Calculated properties

When SrHOBr in P63mc is calculated with SCAN+rVV10, the theoretical minimum vertical band gap is 5.065 eV.

When unstrained RuSbTe (P21/c) is measured, the band gap is 0.5 eV (thermal gap, from data above 500 K, resistivity vs temperature). When RuSbTe in P2₁/c (on the lattice of RuAsTe) is calculated with PBEsol, the theoretical minimum vertical band gap is 1.125 eV.

When ordered Cd₀.₅Mg₀.₅S₀.₂₅Te₀.₇₅ in P3m1 is calculated with HSE06, the theoretical minimum vertical band gap is 1.932 eV.

We ran HSE06 on PbSrBa₂Se₄ in P2/m (+2.25% biaxial strain in the (001) plane) and found that its theoretical minimum vertical band gap is 2.885 eV.

When ordered Ge₀.₅Si₀.₅O₂ in I4₁md (+2% uniaxial strain along [110]) is calculated with GW (G0W0 from r2SCAN), the theoretical minimum vertical band gap is 6.029 eV.

We ran PBEsol on Sr₄As₂HBr in R3̄m and found that its theoretical minimum vertical band gap is 1.528 eV.

We ran HSE06 on ordered In₀.₅Al₀.₅P₀.₅Sb₀.₅ in R3m (-1.2% uniaxial strain along [1-100]) and found that its theoretical minimum vertical band gap is 0.196 eV, its energy relative to the unstrained structure is 1.179 meV atom⁻¹ and its applied uniaxial stress (σ > 0 for tension) is -1.117 GPa.

When BeNaAgSiSe4 in I-4 is calculated with RS-DDH, the theoretical minimum vertical band gap is 2.846 eV.

When AcK₂SbS₄ in P2/m is calculated with HSE06, the theoretical minimum vertical band gap is 2.339 eV.

We ran HSE06 on WZnN₂ in P6₃/mmc and found that its theoretical minimum vertical band gap is 2.374 eV.

When AlCsTe₂ in Ama2 is calculated with RS-DDH, the theoretical minimum vertical band gap is 3.749 eV.

Experiment gives unstrained ZnS (sphalerite, F-43m) a band gap of 3.67 eV. We ran GW (G0W0 from r2SCAN) on 15R-zinc sulfide (+3.6% uniaxial strain along [11-20], other dimensions held) and found that its theoretical minimum vertical band gap is 3.371 eV.

We ran r2SCAN+D3(BJ) on Cs₅H₄F in R3̄m and found that its theoretical minimum vertical band gap is 2.919 eV.

When MgLaNO in P4/mmm is calculated with r2SCANh, the theoretical minimum vertical band gap is 1.732 eV.

When unstrained CuAlTe2 (I-42d) is measured, the band gap is 2.18 eV (single crystal, 80 K, absorption edge from transmission and reflection). We ran r2SCAN+D3(BJ)-ATM on CuAlTe2 in I-42d (-3% biaxial strain in the (100) plane) and found that its theoretical minimum vertical band gap is 1.554 eV.

When MoO2Cl2 in Cc is calculated with HSE06, the theoretical minimum vertical band gap is 3.177 eV.